1. Be2SSe (space group I-42d), at 10 GPa: DD-r2SCANH computed band gap Eg 4.0 eV
2. TiFeNiSi₂ (space group I4̄m2, No. 119): DFT-LDA computed band gap Eg 0.0 eV
3. Ga₄Al₃P₃Sb₄ (space group R3m, No. 160), strained +4.5% in shear between [0001] and [11̄00]: HSE06 hybrid DFT computed band gap Eg 0.2 eV
4. Au2MnGeS4 (space group I-4), on the lattice of Ag2MnGeS4: PBEsol+DMFT computed band gap Eg 0.6 eV
5. Li₂LaRhO₄ (space group P2/m, No. 10): TASK computed band gap Eg 1.6 eV
6. ordered Zn₂Si₀.₅Ge₀.₅O₄ (space group F4̄3m, No. 216): DFT (PBEsol) computed band gap Eg 1.9 eV
7. A15 V₃Sb (space group Pm3̄n, No. 223): HSE12s computed band gap Eg 0.0 eV; vs lab value: band gap 0 eV (A15, a metal, no gap)
8. RhPd₃ (space group I4/mmm, No. 139), constrained to the RhCu₃ lattice: HSE12s computed band gap Eg 0.0 eV
9. Mg₂PbGePAs₃ (space group P1, No. 1): r2SCAN+rVV10 computed band gap Eg 0.8 eV
10. 8H-ZnS: DD-RSH-CAM computed band gap Eg 4.1 eV; vs lab value: band gap 3.83 eV (8H)
11. Si2Ge3C (space group Cm): DFT-LDA computed band gap Eg 0.0 eV
12. Sn₆SiO₈ (space group F4̄3m, No. 216), strained +3.38% in shear between [110] and [001]: HSE06 hybrid DFT computed band gap Eg 2.3 eV
13. GaAl₂N₃ (space group P3̄m1, No. 164), 6 GPa: DFT (PBEsol) computed band gap Eg 3.0 eV; vs lab value: GaAl2N3 (alloy, P63mc): band gap 4.87 eV (film, optical transmittance and reflectance)
14. CaAuSi (space group Pmma): HSE06 hybrid DFT computed band gap Eg 0.0 eV
15. SnPtS3Te (space group P3m1): HSE06 hybrid DFT computed band gap Eg 0.0 eV
16. K₄HgSb₂ (space group R3̄m, No. 166): HSE06 hybrid DFT computed band gap Eg 1.4 eV